Simulation summary

r2SCAN run on tetragonal Y₂Cu₄GaAl₃ (P-4m2) finished: calculated energy band gap = 0.00 eV
HSE06 run on Ag2ZnGeS4 (Pmn21) finished: calculated energy band gap = 1.90 eV [measured: Ag2ZnGeS4 (tetragonal, I-42m): band gap = 2.5 eV]
HSE06 run on monoclinic BiPaS₄ (C2/m) finished: calculated energy band gap = 2.32 eV
HSE06 run on δ-LiAlO₂ finished: calculated energy band gap = 8.10 eV
r2SCAN run on cubic Ba₂HoReO₆ (Fm-3m) (remark: 4f levels left out) finished: calculated energy band gap = 0.00 eV
HSE06 run on monoclinic BaAuSbTe₃ (P2₁/m) finished: calculated energy band gap = 0.79 eV
HSE06 run on monoclinic Na₃CdSbSe₄ (P2₁/c) finished: calculated energy band gap = 2.58 eV
HSE06 run on trigonal Sr₂ZnMnO₂S₂ (P3m1) finished: calculated energy band gap = 3.26 eV
r2SCAN+rVV10 run on tetragonal Fr₂PtO₂ (I4/mmm) finished: calculated energy band gap = 1.59 eV
HSE06 run on β-Zr₂N₂S finished: calculated energy band gap = 1.43 eV [measured: Zr2N2S (P63/mmc): optical gap = 2.9 eV (film, nanostructure, 99 nm, ellipsometry)]
HSE06 run on Ba3Fe2InO8 (P-3m1) finished: calculated energy band gap = 0.10 eV
HSE06 run on rhombohedral Na₃Sc₃ZrS₈ (R-3m) finished: calculated energy band gap = 2.41 eV
HSE06 run on rhombohedral CdNiGa₄O₈ (R3m) finished: calculated energy band gap = 2.52 eV
HSE06 run on triclinic RbAg₂CeCl₈ (P-1) finished: calculated energy band gap = 0.43 eV
r2SCAN run on tetragonal BaSc₄In₅ (P4/mmm) finished: calculated energy band gap = 0.00 eV
GW (G0W0 from r2SCAN) run on MgGa2O4 (P4122) finished: calculated energy band gap = 5.67 eV
HSE06 run on cubic Pd₃Se₄ (Fd-3m) finished: calculated energy band gap = 0.00 eV
HSE06 run on monoclinic C₂₀H₁₂F₄N₂ (P2₁/c) finished: calculated energy band gap = 2.77 eV
HSE06 run on double perovskite Ba₂TmNbO₆ (remark: 4f levels left out) finished: calculated energy band gap = 4.50 eV
HSE06 run on Rb3La2SmS6 (C2/m) (remark: 4f levels left out) finished: calculated energy band gap = 3.37 eV
HSE06 run on orthorhombic VCoAs (Pnma) finished: calculated energy band gap = 0.00 eV
HSE06 run on monoclinic Cu₅Cr₂O₂(PO₄)₄ (C2) finished: calculated energy band gap = 2.92 eV
r2SCAN run on BaPtCu (P-6m2) finished: calculated energy band gap = 0.00 eV
HSE06 run on rhombohedral Y₈ZnSe₄S₃ (R-3m) finished: calculated energy band gap = 0.00 eV
HSE06 run on rhombohedral Tl₃CuF₆ (R-3m) finished: calculated energy band gap = 1.75 eV
r2SCAN+rVV10 run on Pt2VSe6 (P21/m) finished: calculated energy band gap = 0.00 eV
HSE06 run on triclinic C₁₅H₁₁CrNO₃ (P-1) finished: calculated energy band gap = 3.82 eV
HSE06 run on TiRuIrAl (F-43m) finished: calculated energy band gap = 0.94 eV
r2SCAN+rVV10 run on monoclinic Na₃LuAt₆ (C2) finished: calculated energy band gap = 3.35 eV
HSE06 run on Na3Ba3SbAs2 (P-62m) finished: calculated energy band gap = 1.49 eV
r2SCAN run on Y15C19 (P4/mnc) finished: calculated energy band gap = 0.00 eV
HSE06 run on AgAsS2 (P21/c) finished: calculated energy band gap = 1.23 eV [measured: AgAsS2 (C2/c): band gap = 1.95 eV (powder, diffuse reflectance absorption edge)]